First-principles data

| Compound | Symmetry | System | Method | Remark | Result | measured |
|---|---|---|---|---|---|---|
| KTlSe2 | I4/mcm | - | HSE06 | - | theoretical maximum gap around the Fermi energy 1.910 eV; theoretical HOMO-LUMO energy gap ΔE_HL 1.910 eV | - |
| Pb2SnSeTe2 | P1 | neutral Pb_{Sn} defect (next to 1 Se and 5 Te), supercell of 24 atoms | HSE06 | doubtful: the cells may differ in a second way, such as a distortion that only some of them made, so their differences needn't come from the stated change | theoretical maximum gap around the Fermi energy 0.518 eV; theoretical HOMO-LUMO energy gap ΔE_HL 0.518 eV | - |
| Mg2CuTeO6 | P1 | neutral V_{Mg} defect (5-fold site), supercell of 30 atoms | r2SCAN-L | - | theoretical maximum gap around the Fermi energy 1.133 eV; theoretical HOMO-LUMO energy gap ΔE_HL 0.017 eV | - |
| K2PbSn2Se4 | C2/m | - | evGW0@PBEsol | - | theoretical maximum gap around the Fermi energy 1.231 eV; theoretical HOMO-LUMO energy gap ΔE_HL 1.231 eV | - |
| double perovskite Ba2LuTaO6 | - | La_{Ba} defect, sublattice concentration 1/8 | HSE06 | - | theoretical maximum gap around the Fermi energy 4.995 eV; theoretical HOMO-LUMO energy gap ΔE_HL 0.000 eV | - |
| Ga3P2As | Pmn21 | Si_{As} defect, sublattice concentration 1/4 | HSE06 | - | theoretical maximum gap around the Fermi energy 1.324 eV; theoretical HOMO-LUMO energy gap ΔE_HL 0.000 eV | - |
| Zn4S3Te | R3m | - | HSE06 | - | theoretical maximum gap around the Fermi energy 1.123 eV; theoretical HOMO-LUMO energy gap ΔE_HL 1.123 eV | - |
| SrSnS3 | Cmcm | neutral S interstitial, 30-atom cell | GGA-PBEsol | - | theoretical maximum gap around the Fermi energy 0.549 eV; theoretical HOMO-LUMO energy gap ΔE_HL 0.549 eV | - |
| MgY2SiO6 | R-3 | neutral V_{Mg} defect, supercell of 40 atoms | r2SCAN+D3(BJ) | - | theoretical maximum gap around the Fermi energy 5.704 eV; theoretical HOMO-LUMO energy gap ΔE_HL 0.000 eV | - |
| Cr3Mn3O8 | C2/m | - | r2SCANh | not the ground state | theoretical maximum gap around the Fermi energy 1.459 eV; theoretical HOMO-LUMO energy gap ΔE_HL 1.459 eV; maximum site-projected spin moment 4.210 μB | - |
| Sc3Ga3Al2N8 | P-4 | neutral Sc_{Ga} defect (site 2 of 2), supercell of 32 atoms | HISS | - | theoretical maximum gap around the Fermi energy 4.758 eV; theoretical HOMO-LUMO energy gap ΔE_HL 4.758 eV | - |
| AgC4N3 | Ima2 | In substituting for Ag, 1 in 4 | LC-ωPBE | - | theoretical maximum gap around the Fermi energy 8.679 eV; theoretical HOMO-LUMO energy gap ΔE_HL 8.679 eV | - |
| InGa7TeSe7 | P3m1 | neutral In_{Ga} defect (site 4 of 7), supercell of 48 atoms | HISS | - | theoretical maximum gap around the Fermi energy 1.242 eV; theoretical HOMO-LUMO energy gap ΔE_HL 1.242 eV | - |
| thortveitite-type Sc2Ge2O7 | - | Ti_{Sc} defect, sublattice concentration 1/6 | HSE06 | doubtful: the cell's symmetry or starting geometry may have kept it from a lower structure | theoretical maximum gap around the Fermi energy 3.794 eV; theoretical HOMO-LUMO energy gap ΔE_HL 2.006 eV | - |
| ScInO3 | R3 | neutral O vacancy (site 1 of 2), 40-atom cell | r2SCAN+rVV10 | - | theoretical maximum gap around the Fermi energy 2.067 eV; theoretical HOMO-LUMO energy gap ΔE_HL 2.067 eV | - |
| RhTeBr | P3m1 | Mn_{Rh} defect, sublattice concentration 1/9 | PBE0 | doubtful | theoretical maximum gap around the Fermi energy 0.530 eV | - |
| InAl3P2As2 | P3m1 | Te_{P} defect (next to 1 Al and 3 In), sublattice concentration 1/18 | HSE06 | doubtful: the cells may be in different spin or electronic states, so their differences needn't come from the stated change | theoretical maximum gap around the Fermi energy 2.211 eV | - |
| Al6As5Sb | R3 | neutral V_{As} defect (site 3 of 3), supercell of 48 atoms | MS2 | - | theoretical maximum gap around the Fermi energy 1.369 eV; theoretical HOMO-LUMO energy gap ΔE_HL 0.000 eV | - |
| Fr2AgInCl6 | Fm-3m | - | N12 | - | theoretical maximum gap around the Fermi energy 1.463 eV; theoretical HOMO-LUMO energy gap ΔE_HL 1.463 eV | - |
| BeAg2SnSe4 | I-4 | Cl_{Se} defect, sublattice concentration 1/16 | DD-RSH-CAM | - | theoretical maximum gap around the Fermi energy 0.834 eV; theoretical HOMO-LUMO energy gap ΔE_HL 0.834 eV; total spin moment per cell 1 μB; maximum site-projected spin moment 0.207 μB | - |
| M-YTaO4 | C2/c | Au substituting for Ta, 1 in 4 | r2SCANh | doubtful | theoretical maximum gap around the Fermi energy 2.635 eV | undoped YTaO4 (C2/c): optical gap 5.0 eV (single crystal, absorption edge from Tauc plots of polarized transmittance) |
| MgSnO2 | Fmm2 | neutral V_{Sn} defect (site 2 of 2), supercell of 36 atoms | HSE06 | - | theoretical maximum gap around the Fermi energy 1.614 eV; theoretical HOMO-LUMO energy gap ΔE_HL 1.176 eV; total spin moment per cell 2 μB; maximum site-projected spin moment 0.108 μB | - |
| CsAgTeS3 | P21/c | Pb_{Ag} defect, sublattice concentration 1/4 | GGA-PBEsol | - | theoretical maximum gap around the Fermi energy 0.461 eV; theoretical HOMO-LUMO energy gap ΔE_HL 0.000 eV | undoped CsAgTeS3 (β-KAgTeS3 type): band gap 2.4 eV |
| CdHg2ZnTe4 | P-4m2 | neutral Te_{i} defect, supercell of 32 atoms | GW (G₀W₀@r2SCAN) | doubtful: the step to a band edge, which was taken from another method's bands, may not hold here | theoretical maximum gap around the Fermi energy 0.654 eV; theoretical HOMO-LUMO energy gap ΔE_HL 0.654 eV | - |